Calculated properties

crystal & space group & case & expt. & theory & remark & volume [Å³/atom] \\
\hline
AsBrMg$_2$ & R-3m, No. 166 & under biaxial strain of +0.5% in the (10-10) plane & - & DFT (PBE) & - & 23.4 \\
SiC (carborundum) & R-3m, No. 166 & [11-20] axis strained uniaxially by +0.8% & unstrained SiC (R3m): volume = 10.34 Å³/atom (diffraction) & AM05 & - & 11.1 \\
SnSi$_{4}$Ge$_{5}$ & Cm, No. 8 & [001] axis strained uniaxially by -1% & - & GFN1-xTB (tight binding) & - & 23.8 \\
Ni$_{3}$La$_{7}$ & P6$_{3}$mc, No. 186 & - & volume = 28.83 Å³/atom (diffraction) & MACE-MPA-0 (machine-learned potential) & - & 28.6 \\
SnHf$_{2}$SiO$_{8}$ & Imm2, No. 44 & - & - & MACE-MPA-0 (machine-learned potential) & - & 11.4 \\
Al$_{2}$CaC$_{2}$ & P2/m, No. 10 & - & - & r2SCAN meta-GGA & doubtful & 14.6 \\
ScBi2FeO6 & R3 & - & - & DFT (PBEsol) & - & 12.9 \\
Hf2Zr2CN3 & R-3m & +3% biaxial strain in the (0001) plane & - & DFT (PBE) & - & 12.6 \\